- GeGa2Te4 [R-3m]: r2SCAN+D3(BJ) unit-cell parameter a 3.936 angstrom, calculated density 6.294 g/cc, mean distance to the closest neighbouring atom 2.741 angstrom, minimum first-shell distance around Ge 2.823 angstrom, maximum distance from Ge to its first-shell neighbors 2.823 angstrom
- TiNbAlC [P-6m2], -0.8% biaxial strain in the (0001) plane: rSCAN density of states N(E) averaged over approximately EF ± 0.2 eV 0.319 states/eV per atom
- Na2H2OTe [Pm], -3% uniaxial strain along [010]: DFT-PBEsol cell volume per atom 17.4 A^3/atom
- ordered WS1.5Te0.5 [Pmc21], -3.6% uniaxial strain along [100], other dimensions held: DFT-PBE (remark: doubtful) CBM effective mass 0.46 mₑ
- CuInSn2 [P-3m1], on the lattice of AuInSn2: rev-vdW-DF2 density of states N(E) averaged over approximately EF ± 0.2 eV 0.381 states/eV per atom, Fermi-surface average of vF 8.860 10⁵ m/s
- Mg2Co3Cu3C2 [P-4m2], at 5 GPa: DFT-PBEsol density of states N(E) averaged over approximately EF ± 0.2 eV 0.586 states/eV per atom
- V2O [C222]: revPBE calculated energy gap 0.00 eV
- AuIn4 [C2/m], +1.6% uniaxial strain along [010]: DFT-PBEsol density of states N(E) averaged over approximately EF ± 0.2 eV 0.406 states/eV per atom, energy difference ΔE with respect to the unstrained lattice 0.813 meV/atom, uniaxial tensile stress (negative in compression) 0.407 GPa
- W3ZrS3Se5 [P3m1]: GFN1-xTB (tight binding) C44 10.87 GPa
- defect chalcopyrite CdAl2S4, +2.4% biaxial strain in the (110) plane: PET-MAD-S 1.6 (machine-learned potential) energy difference ΔE with respect to the unstrained lattice 7.263 meV/atom, average of the two in-plane principal stresses (tension taken as positive) 2.069 GPa
- 21R-SiC [R3m], +0.8% biaxial strain in the (0001) plane: DFT-PBEsol directionally averaged hole effective mass (harmonic mean) 0.619 mₑ, energy difference ΔE with respect to the unstrained lattice 2.380 meV/atom, average of the two in-plane principal stresses (tension taken as positive) 4.609 GPa; vs lab value: SiC (6H, P63mc): hole mass 1 m_e (p-type, Hall measurements)
- beta-Ga2O3 [C2/m], +4.5% uniaxial strain along [100]: DFT-PBEsol maximum distance from Ga to its first-shell neighbors 2.094 angstrom, mean transverse normal strain -1.305 %
- w-InN: DFT-r2SCAN cell volume per atom 15.6 A^3/atom; vs lab value: volume 15.39 Å³/atom (diffraction)
- Cd2ZnSeTe2 [P3m1]: DFT-PBE (remark: doubtful: the gap is so narrow that the bands may be inverted) directionally averaged hole effective mass (harmonic mean) 0.151 mₑ
- Au [Fm-3m], at 16 GPa: DFT-PBEsol cell volume per atom 15.8 A^3/atom; vs lab value: Au (Fm-3m) at ambient pressure: volume 16.96 Å³/atom (diffraction)
- ordered Sn0.125Ge0.875O [Cm]: r2SCAN+rVV10 CBM effective mass 0.56 mₑ
- AlNbO4 [Imm2], on the lattice of VNbO4: DFT-PBE mean distance to the closest neighbouring atom 1.865 angstrom, average distance from the Al site to its 5 nearest neighbors 1.922 angstrom
- CsGaRe2O6 [P4/mmm]: MACE-MPA-0 (machine-learned potential) incompressibility 148 GPa
- CoNi2OF4 [Cmc21]: PBE+U cell volume per atom 12.6 A^3/atom
- Sr3NCl3 [Pm-3m]: DFT-PBEsol heat of formation -1.84 eV atom⁻¹
- TiIr3O8 [P2/m], +2% uniaxial strain along [001]: SevenNet-0 (machine-learned potential) cell volume per atom 11.0 A^3/atom
- CoRu3Si4 [Pm], +1.5% uniaxial strain along [100]: CHGNet 0.3.0 (machine-learned potential) energy difference ΔE with respect to the unstrained lattice 0.717 meV/atom, uniaxial tensile stress (negative in compression) 0.981 GPa
- ordered Hf0.6Ti0.4N [C2/m], +1.5% biaxial strain in the (100) plane: DFT-PBE maximum distance from Hf to its first-shell neighbors 2.281 angstrom, out-of-plane strain normal to (100) -1.099 %
- Sr2HfTaO6 [P4/mmm]: DFT-PBE calculated energy gap 0.00 eV
- Zr3Mo3C2N4 [P-3m1]: DFT-PBEsol C33 614.9 GPa, C44 58.71 GPa, νH 0.337, aggregate compressional wave velocity VP 7.219 km s⁻¹, shear sound speed (polycrystalline) 3.577 km s⁻¹, Debye temperature from elastic constants 531.7 K
- AlBNP [Pmm2]: r2SCAN+rVV10 cell volume per atom 16.4 A^3/atom
- FeCoPdNi [Pmmm], +3% biaxial strain in the (100) plane, other dimensions held: DFT-PBEsol net magnetization 1.40 μB per atom; vs lab value: unstrained Fe0.25Co0.25Ni0.25Pd0.25 (alloy, Fm-3m): saturation moment per atom 1.458 μB (50 K, isothermal magnetization curve)
- PbTiO3 [Pm-3m], on the lattice of PbZrO3: PET-OMAD-S (machine-learned potential) aggregate compressional wave velocity VP 4.722 km s⁻¹, shear sound speed (polycrystalline) 2.758 km s⁻¹, Debye temperature from elastic constants 376.1 K; vs lab value: unstrained PbTiO3 (P4mm): Debye temperature 337 K (polycrystal, calorimetric, specific heat)
- 4H-Si [P63/mmc]: DFT-HSE06 calculated Eg (direct) 2.016 eV; vs lab value: Si (phase not stated): smallest direct gap 3.4 eV (4.2 K, at the Γ point)
- ZrTi2VC4 [Pmmm], -3.6% biaxial strain in the (001) plane: DFT-r2SCAN density of states N(E) averaged over approximately EF ± 0.2 eV 0.280 states/eV per atom
- InF3 [R-3c]: DFT-PBE (remark: without LO-TO splitting) highest-frequency Γ mode without LO–TO splitting 569 cm^-1
- W3MoS2Se6 [Pm]: PBE+D3(BJ) calculated Eg (direct) 1.148 eV